DFT results

* zinc-blende AlP: GW (G₀W₀@LDA) computed Eg (direct) 3.980 eV [lab value: smallest direct gap = 3.6 eV (298 K, at zone centre)]
* zinc-blende GaP (space group F-43m), +0.8% biaxial strain in the (001) plane: revTPSS computed Eg (direct) 1.827 eV [lab value: unstrained GaP (F-43m): smallest direct gap = 2.78 eV (E0 end point of the alloy series)]
* GaBAs2 (space group P-4m2), -3.6% uniaxial strain along [110]: HSE06 hybrid DFT computed Eg (direct) 1.192 eV
* zinc telluride (ZnTe) (space group F-43m), (110) plane strained biaxially by -1.5%, remaining dimensions unchanged: rSCAN computed Eg (direct) 1.927 eV [lab value: unstrained ZnTe (F-43m): band gap = 2.3 eV (300 K)]
* antifluorite Rb2S (space group Fm-3m): r2SCAN+rVV10 computed Eg (direct) 2.678 eV
* half-Heusler TiNiGe (space group F-43m): HSE06 hybrid DFT computed Eg (direct) 1.842 eV
* antifluorite Na2O, -3% strain along the [001] axis, no transverse cell relaxation: HSE06 hybrid DFT computed Eg (direct) 3.510 eV
* zincite (ZnO): r2SCAN meta-GGA computed Eg (direct) 1.224 eV [lab value: band gap = 3.2 eV (300 K)]
* zinc-blende InP: HSE06@PBE computed Eg (direct) 1.349 eV [lab value: band gap = 1.35 eV (300 K)]
* hexagonal InN, +3% isotropic strain within the (0001) plane: r2SCANh (remark: doubtful: the step to a band edge, which was taken from another method's bands, may not hold here) computed Eg (direct) 0.504 eV [lab value: unstrained InN (P63mc): band gap = 0.7 eV (approximate)]
* TiSiC2 (space group P-4m2): revPBE computed Eg (direct) 0.324 eV
* w-BN, (11-20) plane strained biaxially by +1.6%, remaining dimensions unchanged: HSE06@PBE computed Eg (direct) 9.761 eV [lab value: BN (hexagonal (layered), P63/mmc): smallest direct gap = 6.42 eV (film, 300 K, photocurrent excitation spectroscopy)]
* rock-salt PbSe: HSE06 hybrid DFT computed Eg (direct) 0.715 eV [lab value: smallest direct gap = 0.29 eV (rocksalt, 300 K, direct)]
* antifluorite K2Te: GW (G₀W₀@PBEsol) computed Eg (direct) 3.716 eV
* indium aluminum nitride (InAl2N3) (space group P3m1): DFT (PBEsol) computed Eg (direct) 1.136 eV
* indium scandium nitride (In2ScN3) (space group P-3m1), using the In2AlN3 cell parameters: HSE06 hybrid DFT computed Eg (direct) 2.828 eV
* CuAu-ordered GaAlN2, -1% isotropic strain within the (001) plane: HSE06@PBE computed Eg (direct) 4.221 eV
* zinc-blende SiGe, -0.5% isotropic strain within the (001) plane: GW (G₀W₀@PBE) computed Eg (direct) 2.621 eV
* HfSiC2 (space group R3m), -1.2% isotropic strain within the (0001) plane: HSE06 hybrid DFT computed Eg (direct) 2.049 eV
* MgZn2Se2Te (space group P3m1): PBE0 computed Eg (direct) 2.531 eV
* magnesium oxide (MgO) (space group Fm-3m): GW (G₀W₀@PBE) computed Eg (direct) 7.169 eV [lab value: band gap = 7.8 eV (direct)]
* half-Heusler ZrCoSb (space group F-43m): HSEsol computed Eg (direct) 2.553 eV
* Zn2SeTe (space group P-4m2), -1.2% biaxial strain in the (001) plane: PBE0@PBE computed Eg (direct) 2.592 eV [lab value: unstrained ZnSe0.5Te0.5 (alloy, F-43m): band gap = 2.12 eV]
* fluorite-type SrCl2, +1% isotropic strain within the (001) plane: PBE+D3(BJ) computed Eg (direct) 5.450 eV [lab value: unstrained SrCl2 (Fm-3m): band gap = 7.5 eV (Cl K and L2)]
* AlBN2 (space group P-4m2): HSE06@PBE computed Eg (direct) 4.445 eV
* antifluorite K2Se, under an applied pressure of 2 GPa: GW (G₀W₀@PBE) computed Eg (direct) 4.261 eV
* cesium lithium bismuth chloride (Cs2LiBiCl6) (space group Fm-3m): HSE06@PBE computed Eg (direct) 4.892 eV
* AlPO4 (space group I-4), at 8 GPa: GW (G₀W₀@PBEsol) computed Eg (direct) 9.728 eV
* magnesium mercury sulfide (MgHgS2) (space group P-4m2), using the CdHgS2 cell parameters: HSEsol computed Eg (direct) 1.896 eV
* Ga2AlPSb2 (space group I-4m2): HSE06@PBE computed Eg (direct) 1.265 eV
* potassium magnesium arsenide (KMgAs) (space group P4/nmm): HSE06 hybrid DFT computed Eg (direct) 2.069 eV
* magnesium zinc oxide (MgZnO2) (space group P3m1), (0001) plane strained biaxially by +2%, remaining dimensions unchanged: HSE06@PBE computed Eg (direct) 3.464 eV [lab value: MgZnO2 (alloy, P63mc): band gap = 4.5 eV (film)]